Calculated properties

- Hf₃N₄ (hafnium(IV) nitride) [P1̄]: PBEsol bulk modulus 193 GPa [lab value: Hf3N4 (cubic Th3P4 type, I-43d): bulk modulus 250 GPa (approximate, preliminary, pressure derivative fixed at 4)]
- Sr3BiN [Pm-3m]: HSE06 theoretical least direct gap 0.94 eV [lab value: optical gap 0.89 eV (at an unstated temperature, by diffuse reflectance, on a powder)]
- RuSi2 [C2/m], (111) surface: r2SCAN work function 4.8 eV
- Sr27O26Te [Fm-3m]: r2SCAN volume 18 Å³ per atom
- Ir₂AgAs₂Cl [I4/mmm]: r2SCAN net magnetic moment 0.0 μB per atom
- (510) ordered RhIn₀.₈Al₀.₂ surface [C2/m]: r2SCAN+rVV10 surface energy 1.6 J/m²
- copper platinum oxide (Cu₆PtO₈) [P1̄], (011) slab: r2SCAN surface energy 1.1 J/m²
- mercury cadmium beryllium selenide (HgCdBe₂Se₄) [I4̄]: DD-r2SCANH with spin-orbit coupling theoretical band gap 2.4 eV